Computed values

PBEsol+SOC predicts that anti-ThCr2Si2-type Dy2BiO2 (under 5 GPa pressure) has a magnetization M of 1.93 μB per atom. HSE predicts that Cd3Y4Fe2 (space group P2/m, monoclinic) (alternating spin-up and spin-down (010) planes) has a magnetization M of 0.00 μB per atom. LDA predicts that Ba2CoOsO6 (space group P4/mmm, tetragonal) (P4/mmm configuration, 33% heteroatomic pairs) has a magnetization M of 0.30 μB per atom. r2SCAN-L gives UPd5Al2 (space group I4/mmm, tetragonal) (+2.25% (110) biaxial strain) a magnetization M of 0.31 μB per atom. r2SCAN+rVV10 gives CoCu5Al4 (space group P3m1) a magnetization M of 0.19 μB per atom. r²SCAN gives FeCo4Pt (space group F-43m) (on the lattice of NbCo4Pt) a magnetization M of 1.86 μB per atom. GGA-PBEsol predicts that Rb2UBr6 (space group Fm-3m, cubic) (+4.5% (001) biaxial strain) has a magnetization M of 0.22 μB per atom. LDA gives MnAl (manganese aluminum) (space group Pm-3m, cubic) (-0.75% uniaxial deformation along [111]) a magnetization M of 0.88 μB per atom. OFR2 predicts that CoPt6In (space group P4/mmm, tetragonal) (+1% (001) biaxial strain) (remark: not the ground state) has a magnetization M of 0.38 μB per atom. LDA+U predicts that MgV2P2O10 (space group C2/m, monoclinic) has a magnetization M of 0.13 μB per atom. r²SCAN predicts that VCu5 (space group Cmmm, orthorhombic) (same cell size and shape as VNi5) has a magnetization M of 0.40 μB per atom. r2SCAN+D3(BJ) gives C12H24MnN6O2S4 (space group P21/c) a magnetization M of 0.10 μB per atom. r²SCAN predicts that Co2PdPt2 (space group C2/m, monoclinic) has a magnetization M of 1.02 μB per atom. LDA gives CaFe2Si2 (space group I4/mmm) (at 2 GPa) a magnetization M of 0.48 μB per atom. PBEsol+SOC predicts that fct iron platinum (under 8 GPa pressure) has a magnetization M of 1.55 μB per atom. As measured, FePt (P4/mmm) at ambient pressure has a net moment of 1.7 μB/atom. LDA predicts that Sr2CoZnO2S2 (space group P3m1, trigonal) has a magnetization M of 0.37 μB per atom.